Crystal	Symmetry	System	lab value	Method	Remark	Result
TaVN	#157	-	-	HSE06	doubtful: it includes the strain energy of another functional's geometry	formation enthalpy -1.00 eV/atom
K₂H₂Se	#15	-	-	HSE06	-	lowest zone-center optical phonon frequency (negative if imaginary) 20.81 cm^-1
ordered Sr₀.₅Ca₁.₅Li	#99	-	-	PBEsol	-	bulk resistivity at room temperature 13.7 micro-ohm cm
CsK₂P	#225	-	-	PET-MAD-S 1.6 (machine-learned potential)	-	V/N 33.4 Å³/atom
TaMoIr₂	#119	-	-	MACE-MPA-0 (machine-learned potential)	without LO-TO splitting	maximum zone-center phonon frequency (no LO-TO splitting) 158 cm^-1
SrPbHf₂S₆	#44	-	-	PBEsol	doubtful	me* 0.37 mₑ
ordered Cd₂Si₀.₅Ge₀.₅O₄	#216	-	-	DD-r2SCANH	-	calculated E_gap 3.61 eV
RuCo₄Al₅	#123	-	-	SOGGA	-	calculated E_gap 0.00 eV
Ag8Al	I4/mmm	+1.5% biaxial strain in the (110) plane	-	HSE06	-	calculated E_gap 0.00 eV
LuCoPO	#129	biaxial ε∥ = +0.75%, (001) plane	-	r2SCAN+rVV10	-	electronic density of states near the Fermi level (within about 0.2 eV) 0.213 states/eV per atom; spin polarization P close to the Fermi level 33.35 %; largest local spin magnetic moment μ_spin 0.559 μ_B; energy difference ΔE with respect to the unstrained lattice 1.259 meV/atom; average in-plane stress (tensile positive) 1.973 GPa
wurtzite beryllium oxide	-	-	shear modulus 159.2 GPa, Young's modulus 345 GPa, C11 460.6 GPa (single crystal, 300 K), C12 126.5 GPa (wurtzite, single crystal, 298 K, adiabatic), C13 88.48 GPa (single crystal), C33 494 GPa (bromellite, 298 K)	PBEsol	-	GH 154.1 GPa; isotropic Young's modulus in the Voigt–Reuss–Hill (VRH) scheme 373.8 GPa; C11 435.5 GPa; C12 125.1 GPa; C13 89.36 GPa; C33 474.3 GPa
Sc₄As₃Se	#65	-	-	MS-B86bl	-	formation enthalpy -1.52 eV/atom
body-centered cubic vanadium	-	uniaxially strained by +0.75% along [111]	unstrained V (Im-3m): volume 13.88 Å³/atom (diffraction)	BLYP	-	V/N 13.9 Å³/atom
BaCuP	I41md	-	-	r2SCAN	-	lowest zone-center optical phonon frequency (negative if imaginary) 68.98 cm^-1
GaIn₂BAs₄	#156	-	-	HSE06	without LO-TO splitting	maximum zone-center phonon frequency (no LO-TO splitting) 621 cm^-1
bcc tantalum	-	uniaxially strained by -1.2% along [111]	-	spline MEAM (force field)	-	energy difference ΔE with respect to the unstrained lattice 1.852 meV/atom; σ (uniaxial, tension positive) -2.629 GPa